Calculated properties

With DFT-r2SCAN, we obtain for LiNbO3-type MgTiO3 [R3c] a bulk modulus B0 of 176 GPa. Experimentally, MgTiO3 (R-3) has a bulk modulus of 161 GPa (single crystal, high-pressure single-crystal X-ray diffraction).

Calculations on orthorhombic VMn2PdP2 [#26] with DFT-r2SCAN (remark: the magnetic order is undecided) yield a largest atom-resolved magnetic moment of 3.74 μB, a saturation magnetic polarisation Js of 0.00 T, an absolute DOS spin polarization at EF of 0.00 % and a ferromagnetic stabilization energy relative to the lowest competing magnetic order of -129 meV per magnetic atom.

Calculations on monoclinic Hg2Cd2ZnTe5 [#8] with r2SCAN+rVV10 yield a calculated lowest direct bandgap of 0.52 eV.

Calculations on the (201) face of monoclinic yttrium disulfide [#12] with DFT-r2SCAN yield an ionisation energy of 6.21 eV.

With diffusion Monte Carlo on cohesion (with LDA's fixed nodes, against r2SCAN), we obtain for orthorhombic Ba3AlF9 [#62] a DMC correction to E_coh of -0.06 eV atom⁻¹.

With DFT-r2SCAN, we obtain for orthorhombic MnNiSi a V/N of 12.0 Å³ per atom.

Calculations on cubic MoCr22C6 [#225] with DFT-r2SCAN yield a largest atom-resolved magnetic moment of 2.31 μB, a saturation magnetic polarisation Js of 0.00 T and an absolute DOS spin polarization at EF of 0.00 %.

Calculations on ScHfSi2 [Amm2] with DFT-r2SCAN yield a bulk modulus B0 of 132 GPa.